* rhombohedral Lu$_3$InC$_6$N$_{12}$ (R3, no. 146): PBEsol (remark: doubtful: two programs disagree under PBEsol) hole mass (harmonic mean over directions) 2.870 m_e
* rhombohedral ordered Na$_{0.5}$Cs$_{0.5}$SrCl$_3$ (R3, no. 146): PBEsol (remark: without LO-TO splitting) highest zone-center phonon 240 cm⁻¹
* cubic ZrTaAl$_4$ (F$\bar{4}$3m, no. 216): optB88-vdW density of states within about 0.2 eV of the Fermi level 0.436 states/eV per atom
* trigonal Ti$_2$SnS$_2$Se$_4$ (P3m1, no. 156): rVV10 bulk modulus 37 GPa
* tetragonal Sc$_6$GaN$_7$ (I4/mmm, no. 139): PBEsol bulk modulus 212 GPa
* K2LiInF6 (Fm-3m): PBEsol (remark: without LO-TO splitting) highest zone-center phonon 512 cm⁻¹
* K3H2F (I4/mmm): HSE06 volume 21.3 Å³ per atom
* trigonal Ti$_2$ZrS$_5$Se (P3m1, no. 156): r²SCAN+SOC theoretical band gap 0.00 eV
* Hf$_2$AlN MAX phase: PET-OMat-S (machine-learned potential) elastic constant C44 106.1 GPa, Poisson's ratio (Hill average) 0.234, longitudinal speed of sound in a polycrystal 5.199 km/s, transverse speed of sound in a polycrystal 3.065 km/s, elastic Debye temperature 402.6 K
* tetragonal Ga$_3$PSb$_2$ (I$\bar{4}$m2, no. 119): r2SCAN highest zone-centre vibration of the computed cell 323.1 cm⁻¹
* monoclinic Ca$_6$Al$_2$C (C2/m, no. 12): WC (remark: doubtful: it includes the strain energy of another functional's geometry) formation energy -0.07 eV per atom
* tetragonal germanium oxide (I$\bar{4}$, no. 82): PBEsol lowest optical phonon at the zone centre (negative if imaginary) 15.66 cm⁻¹
* tetragonal Sc$_3$FeRh$_2$ (P4/mmm, no. 123): r2SCAN (remark: doubtful) volume 16.7 Å³ per atom
* KTaO3 (Cmmm): r2SCAN (remark: doubtful: two programs disagree under PBEsol) lowest optical phonon at the zone centre (negative if imaginary) 40.98 cm⁻¹
* orthorhombic ordered Ta$_{1.5}$Nb$_{0.5}$CN (Pmm2, no. 25): rVV10 volume 11.6 Å³ per atom
* trigonal HfSiC$_2$ (P3m1, no. 156): MN12-SX theoretical band gap 2.05 eV
* trigonal zirconium tungstate (P$\bar{3}$m1, no. 164): PET-OMat-S+D3(BJ) (machine-learned potential) (remark: doubtful: the cell is unstable against strain in DFT) bulk modulus 38 GPa; vs measured: ZrW2O8 (alpha, cubic, P213): bulk modulus = 74.5 GPa (300 K, resonant ultrasound)
* rhombohedral InAl$_3$BAs$_5$ (R3m, no. 160): PBEsol volume 22.0 Å³ per atom
* monoclinic LuSbBr$_6$ (C2, no. 5): PBEsol+D3(BJ) lowest optical phonon at the zone centre (negative if imaginary) 36.40 cm⁻¹
* orthorhombic ordered CsPbICl$_{1.5}$Br$_{0.5}$ (Amm2, no. 38): r2SCAN electron effective mass 0.21 electron masses
* In3Ga2P3Sb2 (R3m), +1% uniaxial strain along [1-100]: PBEsol0+SOC volume 26.3 Å³ per atom
* monoclinic RuCu$_2$Al$_2$ (Cm, no. 8): PBEsol volume 12.9 Å³ per atom
* tetragonal BaAu$_2$InSn (I$\bar{4}$m2, no. 119): PBEsol density of states within about 0.2 eV of the Fermi level 0.467 states/eV per atom, shear modulus (Hill average) 22.67 GPa, Young's modulus (Hill average) 61.09 GPa, elastic constant C11 98.43 GPa, elastic constant C12 37.06 GPa, elastic constant C13 61.15 GPa
* ZnCd3Te4 (Amm2): r2SCAN (remark: without LO-TO splitting) highest zone-center phonon 160 cm⁻¹
* NaLi2Ac3Sb3H3 (R3): MACE-MPA-0 (machine-learned potential) bulk modulus 63 GPa
* tetragonal ZnIn$_2$SiP$_4$ (I$\bar{4}$2m, no. 121): B3LYP+SOC volume 23.1 Å³ per atom
* monoclinic BaPbS$_2$ (Pm, no. 6): HSE06 theoretical smallest direct gap 1.817 eV
* tetragonal K$_2$NaNbSe$_4$ (I$\bar{4}$2m, no. 121): LDA bulk modulus 23 GPa
* tetragonal AuAg$_2$In (I4/mmm, no. 139): optB86b-vdW theoretical band gap 0.00 eV
* tetragonal Au$_4$Ni$_3$ (I4/mmm, no. 139): EAM (force field) shear modulus (Hill average) 31.91 GPa, Young's modulus (Hill average) 89.29 GPa, elastic constant C11 191.2 GPa, elastic constant C12 117.3 GPa, elastic constant C13 141.3 GPa, elastic constant C33 149.9 GPa
* monoclinic Cd$_4$Hg$_2$Se$_2$Te$_3$S (C2, no. 5): HSE06 density 6.252 g/cm³, mean distance to the nearest neighbour 2.670 Å, lattice constant a 6.329 Å, lattice constant b 18.88 Å, lattice constant c 6.330 Å, β of the conventional cell 90.16 °
* monoclinic GaAl$_2$BP$_4$ (Pm, no. 6): AFQMC cohesive energy 4.272 eV/atom